GGA-PBEsol gives BAl₂PAs₂ in Immm a mean atomic volume of 15.6 Å³ per atom.

PET-OMat-S (machine-learned potential) gives Ag2HgBr2I2 in P1 a mean atomic volume of 37.2 Å³ per atom.

HSE gives HfZnNiAl in P6₃mc a mean atomic volume of 15.3 Å³ per atom.

PET-OMAD-S (machine-learned potential) gives W₂GaC in R3m a mean atomic volume of 12.9 Å³ per atom.

MACE-MPA-0+D3(BJ) (machine-learned potential) gives Si₂Se₃O in C2 a mean atomic volume of 22.9 Å³ per atom.

r²SCAN gives Hg5Se4Te in R3m a mean atomic volume of 30.7 Å³ per atom.

GFN1-xTB (tight binding) predicts that ordered In₀.₂₅Al₀.₇₅P₀.₇₅As₀.₂₅ in Pmm2 (under biaxial strain of +1.5% in the (001) plane) has a mean atomic volume of 22.8 Å³ per atom.

r2SCAN+D3(BJ) predicts that ordered GeBiTe₁.₅Se₁.₅ in Cm has a mean atomic volume of 31.3 Å³ per atom.

PET-OMat-S (machine-learned potential) gives germanium carbide in R3̄m (under biaxial strain of +1.5% in the (101̄0) plane) a mean atomic volume of 12.9 Å³ per atom.

HSE gives MgZn4Se2Te3 in I-4m2 (+2.4% uniaxial strain along [001]) a mean atomic volume of 27.5 Å³ per atom.

SevenNet-0 (machine-learned potential) gives VGa3 in I4/mmm a mean atomic volume of 14.9 Å³ per atom.

r2SCAN+rVV10 predicts that Ra₂SrS₃ in Immm has a mean atomic volume of 32.9 Å³ per atom.

In experiments on PdCu (Pm-3m), the volume is 13.34 Å³/atom (diffraction). HSE predicts that B2 PdCu in Pm3̄m has a mean atomic volume of 13.5 Å³ per atom.

When AgC2N3 (Pnma) is measured, the volume is 14.53 Å³/atom (diffraction). r²SCAN predicts that silver dicyanamide in Pnma has a mean atomic volume of 14.7 Å³ per atom.

When MgTe (P63mc) is measured, the volume is 33.00 Å³/atom (diffraction). LAK predicts that zincblende magnesium telluride has a mean atomic volume of 34.6 Å³ per atom.

GGA-PBEsol predicts that Ba2LaTaO6 in C2/m (-3% biaxial strain in the (001) plane) has a mean atomic volume of 15.4 Å³ per atom.

PET-OMat-S (machine-learned potential) gives ordered Sn₀.₂₅Ge₀.₁₂₅Si₀.₆₂₅ in P3m1 (under biaxial strain of -1.6% in the (0001) plane) a mean atomic volume of 23.8 Å³ per atom.

GGA-PBEsol gives Mo₄IrPt₃ in Amm2 a mean atomic volume of 14.8 Å³ per atom.

SCAN+rVV10 gives Cu₂MgSiTe₄ in I4̄2m a mean atomic volume of 27.2 Å³ per atom.

HSE predicts that Cu2Al in Cmmm (remark: doubtful: it relaxed to a cell whose proportions differ from the given one's by over 8%) has a mean atomic volume of 12.7 Å³ per atom.

HSE predicts that ZrTi4HfN6 in P3m1 has a mean atomic volume of 10.1 Å³ per atom.

r²SCAN predicts that ordered Cs₀.₅Rb₀.₅MgSb in P4mm has a mean atomic volume of 35.7 Å³ per atom.

r2SCAN+D3(BJ) gives CsLiOsO₄ in I4̄ a mean atomic volume of 20.8 Å³ per atom.

GGA-PBEsol gives HfCuIn in P6₃mc a mean atomic volume of 18.1 Å³ per atom.